Calculated properties

InGaSe2 [P4/mmm]
functional: PET-OMAD-S (machine-learned potential)
remark: without LO-TO splitting
ω_max(Γ): 155 cm^-1

InGa3As3Sb [Amm2]
functional: DFT (PBEsol)
remark: doubtful
shear modulus (VRH average): 33.20 GPa
VRH Young's modulus: 83.82 GPa
Poisson's ratio (Hill): 0.262
Vickers hardness (empirical model): 5.013 GPa
longitudinal sound speed in the polycrystalline material: 4.356 km/s
transverse elastic wave velocity in the polycrystal: 2.472 km/s

hexagonal LaCl3 [P63/m], +3.6% biaxial strain in the (0001) plane, other dimensions held
functional: DFT (PBE)
lowest zone-center optical phonon frequency (negative if imaginary): 70.45 cm^-1
relative permittivity ε_r (electronic contribution, averaged over directions): 3.566
directionally averaged long-wavelength refractive index: 1.889
birefringence n_∥ − n_⊥ relative to the optic axis: 0.114
experiment: unstrained LaCl3 (P63/m): refractive index 1.9 (at 335 nm, at emission peak wavelength); unstrained LaCl3 (hexagonal, P63/m): electronic permittivity 3.71 (single crystal, in the basal plane, IR reststrahlen reflection fit)

ZnGeN2 [P21/c]
functional: DFT (PBEsol)
crystallographic density D_x: 5.779 g/cc
nearest-neighbor distance averaged over all atoms: 1.890 angstrom
a-axis lattice constant: 5.475 angstrom
unit cell dimension b: 6.372 angstrom
c lattice constant: 5.471 angstrom
lattice parameter β (conventional cell): 91.15 °

BiSbTe3, sheet
functional: WC
computed E_g^dir: 1.037 eV

Ti2ZrHfO8 [Pmmm]
functional: DFT (PBE)
volume: 12 Å³ per atom

In5AlP6 [Cm]
functional: DFT (PBEsol)
effective mass of electrons: 0.08 mₑ

La2O3 (lanthanum(III) oxide) [P6/mmm], -2% biaxial strain parallel to (0001)
functional: HSE06@PBE
computed E_g^dir: 3.399 eV
experiment: La2O3 (C-form, Ia-3): optical gap 5.6 eV (film, onset of strong absorption, UV absorption edge)

B2 TiRu [Pm-3m]
functional: r2SCAN meta-GGA
volume: 14 Å³ per atom
experiment: volume 14.42 Å³/atom (diffraction)

InP (indium(III) phosphide), -3% biaxial strain parallel to (001)
functional: GW (G0W0@PBE)
computed E_g^dir: 1.253 eV
experiment: unstrained InP (zinc blende, F-43m): band gap 1.34 eV (300 K)

Al2Ti4CN [P-3m1], -2.4% biaxial strain parallel to (10-10)
functional: DFT (PBEsol)
c lattice constant: 13.23 angstrom
crystallographic density D_x: 4.407 g/cc
nearest-neighbor distance averaged over all atoms: 2.231 angstrom
shortest C–neighbor distance in the first coordination shell: 2.059 angstrom
longest C bond length in the first coordination shell: 2.089 angstrom
strain perpendicular to the (10-10) plane: 1.270 %
experiment: unstrained Ti2AlC0.5N0.5 (alloy, hexagonal, P63/mmc): density 4.2 g/cm³ (polycrystal, experimental density)

CdB2HfO6 [R-3], +2.4% (0001) biaxial strain, out-of-plane dimension fixed
functional: DFT (PBEsol)
nearest-neighbor distance averaged over all atoms: 1.563 angstrom
shortest Cd–neighbor distance in the first coordination shell: 2.392 angstrom
longest Cd bond length in the first coordination shell: 2.392 angstrom

Al3NSb2 [P3m1], -3.6% biaxial strain in the (0001) plane, other dimensions held
functional: MACE-MPA-0 (machine-learned potential)
remark: doubtful: it relaxed to a cell whose proportions differ from the given one's by over 8%
strain energy per atom: 16.70 meV per atom
mean biaxial stress (tension positive): -3.620 GPa

anti-K2NiF4-type Ba4Sb2O
functional: PET-OMat-S+D3(BJ) (machine-learned potential)
elastic constant C44: 16.52 GPa

PbMgO2, 2D sheet, biaxially strained in plane by +2%
functional: HSE06@PBE
remark: doubtful
ionization potential (IP): 5.2 eV

ordered Mg0.5Cd0.5Br2, 2D sheet
functional: PBE0
computed band gap: 5.5 eV

ordered Hf0.25Ti0.75O2 [Cmmm]
functional: DFT (PBEsol)
hole eff. mass (directional harmonic avg.): 2.460 mₑ

ZrSiTe (zirconium silicon telluride) [P4/nmm]
functional: LDA+SOC
remark: doubtful
electronic density of states near the Fermi level (within about 0.2 eV): 0.096 states/eV per atom

SiSn [Cm], +1.5% uniaxial strain along [010], other dimensions held
functional: DFT-LDA
electronic density of states near the Fermi level (within about 0.2 eV): 0.065 states/eV per atom
strain energy per atom: 2.155 meV per atom
tension-positive uniaxial stress: 1.715 GPa

ordered Sb2S1.5Se1.5 [Pm], ε_[010] = +1%, uniaxial
functional: PBE+D3(BJ)
effective mass of electrons: 0.46 mₑ

SnS [P63mc], on the lattice of PbS
functional: rev-vdW-DF2
electronic density of states near the Fermi level (within about 0.2 eV): 0.051 states/eV per atom

RuCoPdNi [Pmmm]
functional: r2SCAN meta-GGA
electronic density of states near the Fermi level (within about 0.2 eV): 0.440 states/eV per atom
average Fermi velocity: 4.916 10⁵ m/s
spin polarization near E_F: -28.85 %
largest local spin magnetic moment μ_spin: 2.255 μ_B

SnAu5 [R32], ε_[1-100] = -4.5%, uniaxial
functional: WC
electronic density of states near the Fermi level (within about 0.2 eV): 0.267 states/eV per atom

Al3Hf3C5 [P63/mmc], P = 6 GPa
functional: DFT (PBEsol)
computed band gap: 0.0 eV